Computed values

Compound & Symmetry & Functional & Result & expt. \\
\hline
orthorhombic In4 Se3 & #58 & PBE0 & Debye temperature 177 K & Debye temperature = 198 K (from elastic constants, ultrasonic pulse-echo) \\
zinc-blende BeSe & #216 & LAK & computed direct band gap 5.45 eV & smallest direct gap = 5.5 eV (zincblende, direct gap at zone centre) \\
cubic Mn1 Pd1 & #221 & RPBE & spin magnetic moment of Mn 3.91 μ_B & Mn1 Pd1 (CuAuI type, P4/mmm): ordered moment = 4.4 μB (for Mn, 298 K, neutron diffraction) \\
cubic F2 Hg1 & #225 & r2SCAN+D4 & a 5.535 Å & a = 5.54 Å (fluorite type) \\